## LaPO4 (P21/c)
vdW-DF3-opt2 results
elastic stiffness coefficient c33: 188 GPa
elastic stiffness coefficient c44: 46.7 GPa
elastic stiffness coefficient c66: 45.8 GPa

## hexagonal close-packed Tm
RPBE results
V/N: 31.7 Å³/atom
measured: volume 30.27 Å³/atom (diffraction)